Na2S2O7 (P-1): calculated and measured properties

Formation energy: calculated: DFT (r2SCAN) -1.748 eV/atom | measured: -1925.1 kJ/mol, or -1.8138 eV/atom (formation enthalpy, 298 K); -1938 kJ/mol, or -1.826 eV/atom (formation enthalpy, 298 K)
Density: calculated: DFT (r2SCAN) 2.64 g/cm³ | measured: 2.7 g/cm³; 2.658 g/cm³; 2.66 g/cm³ (298 K)
Volume: calculated: DFT (r2SCAN) 12.68 Å³/atom | measured: 12.47 Å³/atom (diffraction)